The (110) facet of thortveitite-type Ge<sub>2</sub>O<sub>7</sub>Sc<sub>2</sub> was studied in DFT (r2SCAN), where its E<sub>vac</sub> − E<sub>VBM</sub> equals 7.68 eV.

Within AFQMC on the volume (with the RPA's size correction), Ag<sub>2</sub>AlBSe<sub>4</sub> (I-4) is found to have a B<sub>AFQMC</sub> of 69 GPa, an equilibrium volume V<sub>0</sub> from auxiliary-field QMC of 21.53 Å³/atom and an auxiliary-field quantum Monte Carlo correction to the volume of -1.5 %.

Within hybrid DFT (HSE06), the magnesium chromium oxide Mg<sub>2</sub>Cr<sub>3</sub>O<sub>8</sub> (P6<sub>3</sub>mc) is found to have a calculated direct band gap of 2.18 eV, a ρ<sub>calc</sub> of 4.12 g/cm3 and a decomposition energy (negative if stable) of 82 meV atom⁻¹.

The (01-12) facet of SSeY<sub>2</sub> (R3m) was studied in DFT (r2SCAN), where its γ<sub>surf</sub> equals 0.91 J m-2.

Within DFT (r2SCAN), the tantalum niobium oxide TaNb<sub>2</sub>O<sub>6</sub> (P4<sub>2</sub>/mnm) is found to have a calculated energy gap of 0.00 eV.

Y5GeSe4 (I4/m) was studied in DFT (r2SCAN), where its calculated energy gap equals 0.00 eV.

Within DFT (r2SCAN), the (510) facet of scandium selenide Sc<sub>5</sub>Se<sub>2</sub> (C2/c) is found to have a γ<sub>surf</sub> of 1.02 J m-2.

Within revTPSS, O3-NaScO2 (R-3m) is found to have a calculated energy gap of 4.19 eV.

Within HSE06 fit to orders, A-site-ordered perovskite Cu<sub>3</sub>Fe<sub>4</sub>NdO<sub>12</sub> (transition: Néel) is found to have a molecular-field Néel point (HSE06 fit to ordered spin states) of 658 K, a paramagnetic Curie temperature θ<sub>p</sub> by energy-mapping analysis with HSE06 of -724 K, a magnon bandwidth W from a fit to HSE06 energies of magnetic configurations of 68 meV and a spin-wave speed c from a spin model fitted to HSE06 energies of magnetic orderings of 21.6 km/s.

Within r2SCAN+DMFT at 600 K with a fixed double counting, paramagnetic, the nickel germanide Ni<sub>2</sub>Ge (Pnma) is found to have a band gap of the paramagnetic state from DMFT of 0.0 eV, a mass enhancement m*/m from DFT+DMFT of 1.29, an electronic specific heat coefficient γ per formula unit from dynamical mean-field theory of 4.2 mJ/(mol K²), an equal-time local moment from DMFT of 0.971 μB and a long-lived local magnetic moment (DMFT) of 0.05 μB.

The (001) facet of I<sub>6</sub>PdSe<sub>2</sub> (P-1) was studied in r2SCAN+rVV10, where its E<sub>vac</sub> − E<sub>VBM</sub> equals 5.69 eV.

the gadolinium platinum germanide Gd<sub>2</sub>PtGe<sub>2</sub> (C2/m) was studied in DFT (r2SCAN), where its ρ<sub>calc</sub> equals 10.20 g/cm3, its decomposition energy (negative if stable) equals 7 meV atom⁻¹, its cohesion energy equals 5.37 eV/atom and its total DOS at the Fermi energy equals 0.46 per eV per atom.

The (11-1) facet of CdPSbSn (Cc) was studied in r2SCAN+rVV10, where its γ<sub>surf</sub> equals 0.68 J m-2.

the zirconium chromium silicide Zr<sub>4</sub>Cr<sub>4</sub>Si<sub>7</sub> (I4/mmm) (no spin) was studied in DFT (r2SCAN), where its ρ<sub>calc</sub> equals 5.74 g/cm3, its cohesion energy equals 5.19 eV/atom and its total DOS at the Fermi energy equals 0.805 per eV per atom.

Within DFT (r2SCAN), Ba2CeTa2N6 (I4/mmm) is found to have a shear modulus of elasticity of 67 GPa and an elastic modulus of 173 GPa.

Within DFT (r2SCAN), BaO<sub>5</sub>Se<sub>2</sub> (P2<sub>1</sub>/c) is found to have a calculated energy gap of 3.94 eV.

Within derived from the RPA on the volume (on r2SCAN's orbitals), scheelite O<sub>4</sub>SrW is found to have a ρ<sub>RPA</sub> of 6.36 g/cm3. Measurements on it find a density of 6.354 g/cm³ (scheelite).

Within the RPA on a reaction (on r2SCAN's orbitals), CuBeGaSe3 (Cm) is found to have an energy released by reactive uptake of O<sub>2</sub> in the random-phase approximation of 8.33 eV per molecule.

The (010) facet of magnesium beryllium selenide MgBe<sub>2</sub>Se<sub>3</sub> (Cc) was studied in DFT (r2SCAN), where its γ<sub>surf</sub> equals 0.52 J m-2.

the radium magnesium antimonide RaMg<sub>2</sub>Sb<sub>2</sub> (P-3m1) was studied in AFQMC on cohesion (with the RPA's size correction), where its E<sub>coh</sub> (AFQMC) equals 2.97 eV/atom and its relative correlation contribution to the cohesive energy equals 45 %.

Within DFT (r2SCAN), intermetallic Co<sub>3</sub>Al<sub>2</sub>Sn<sub>2</sub> (Immm) is found to have a ρ<sub>calc</sub> of 7.51 g/cm3, a decomposition energy (negative if stable) of 181 meV atom⁻¹, a cohesion energy of 4.11 eV/atom and a total DOS at the Fermi energy of 0.36 per eV per atom.

Within DFT (r2SCAN), Al<sub>2</sub>Cu<sub>2</sub>S<sub>3</sub>Se (C2) is found to have a ΔH<sub>f</sub> of -0.91 eV/atom.

intermetallic CaIn (I4/mmm) was studied in DFT (r2SCAN), where its ρ<sub>calc</sub> equals 4.55 g/cm3, its decomposition energy (negative if stable) equals -45 meV atom⁻¹, its cohesion energy equals 2.83 eV/atom and its total DOS at the Fermi energy equals 0.39 per eV per atom.

Within DFT (r2SCAN), the (201) facet of hafnium cobalt germanide HfCoGe (Pnma) is found to have an E<sub>vac</sub> − E<sub>F</sub> of 4.04 eV.

Within DFT (r2SCAN), As<sub>2</sub>O<sub>6</sub>Pb (P-31m) is found to have a net spin moment of 0.00 μB per atom.

double perovskite Ba<sub>2</sub>NbO<sub>6</sub>Sc was studied in DFT (r2SCAN), where its ρ<sub>calc</sub> equals 6.04 g/cm3, its decomposition energy (negative if stable) equals -88 meV atom⁻¹ and its cohesion energy equals 6.58 eV/atom.

Within DFT (r2SCAN), the (110) facet of intermetallic PdAl<sub>2</sub> (Fm-3m) is found to have an E<sub>vac</sub> − E<sub>F</sub> of 4.56 eV.

Within HSE06+D3, the barium yttrium silver telluride BaYAgTe<sub>3</sub> (Cmcm) is found to have an average volume per atom of 30.2 Å³/atom. Experiment gives it a volume of 31.42 Å³/atom (diffraction).

the cesium yttrium copper telluride CsY<sub>3</sub>Cu<sub>2</sub>Te<sub>6</sub> (C2/m) was studied in hybrid DFT (HSE06), where its net spin moment equals 0.00 μB per atom.

Within DFT (r2SCAN), the (100) facet of nickel rhodium phosphide Ni<sub>2</sub>RhP (I-4) is found to have an E<sub>vac</sub> − E<sub>F</sub> of 4.82 eV.

fluorite-type Ga<sub>2</sub>Pt (Fm-3m) was studied in hybrid DFT (HSE06), where its calculated energy gap equals 0.00 eV. In experiments on it, the band gap is 0 eV (CaF2 type, a metal, no gap).

Within DFT (r2SCAN), cubic Laves phase LaRu<sub>2</sub> is found to have a ρ<sub>calc</sub> of 9.96 g/cm3, a decomposition energy (negative if stable) of 62 meV atom⁻¹, a cohesion energy of 5.61 eV/atom and a total DOS at the Fermi energy of 1.08 per eV per atom.